compound & space group & case & theory & result & measured \\
\hline
Ga$_4$In$_{20}$PdRh$_{11}$Te$_4$ & Amm2 & (100) face & r²SCAN & workfunction 4.2 eV & - \\
fluorite-type Al$_2$Pt & - & (211) face & r²SCAN & workfunction 4.2 eV & - \\
Zr3Pb2N2 & R-3m & - & r²SCAN & mass density 8.92 g/cm^3; cohesive energy E$_c$ 5.72 eV/atom; total DOS at the Fermi energy 0.609 per eV per atom & - \\
CuHoO$_2$ & R-3m & - & r²SCAN & ΔE$_f$ -2.6 eV/atom & - \\
w-BN & P63mc & C on N's site & r2SCAN+rVV10, against HSE06's band edges & donor transition level below the conduction band minimum 6.47 eV; acceptor level above the VBM 1.18 eV; deepest-level depth for C 1.18 eV & - \\
AlHf2SbN2 & P63/mmc & - & r²SCAN & ΔE$_f$ -0.9 eV/atom & - \\
Ca$_4$O$_9$Ta$_2$ & P-3c1 & - & HSE & theoretical bandgap 6.3 eV & - \\
GaCl3 & C2/m & - & HSE & theoretical smallest valence-to-conduction band separation at the same k-point 5.47 eV & - \\
BiRuS & P2$_1$3 & (210) face & r²SCAN & workfunction 4.5 eV & - \\
CaK$_4$S$_4$Se$_2$Si$_2$ & C2 & - & derived from HSE06, and from the study of self-trapping (r2SCAN, with the carrier's self-interaction removed), with any spin-orbit correction & theoretical E$_g$ (incl. any SOC shift) − STH level depth 3.03 eV & - \\
Ca$_3$Fe$_2$Hf$_2$O$_{12}$Si & I4$_1$/acd & - & r2SCAN+U & theoretical smallest valence-to-conduction band separation at the same k-point 3.27 eV & - \\
BaClO$_3$V & Pnma & - & r²SCAN & ΔE$_f$ -2.9 eV/atom & - \\
Al4SiC4 & Pnma & - & HSE & theoretical smallest valence-to-conduction band separation at the same k-point 2.06 eV & Al4SiC4 (hexagonal wurtzite-type Al4SiC4, P63mc): smallest direct gap = 3.2 eV (phase modulated spectroscopic ellipsometry) \\
HgK$_2$O$_2$ & I4/mmm & - & r²SCAN & mass density 4.87 g/cm^3; decomposition energy (negative if stable) -224 meV atom⁻¹; cohesive energy E$_c$ 2.77 eV/atom & - \\
K2Hg & P63/mmc & - & HSE & theoretical bandgap 0.0 eV & - \\
Ag$_9$S$_8$Sr$_3$ & P-3m1 & - & r²SCAN & mean atomic volume 22 Å³/atom & - \\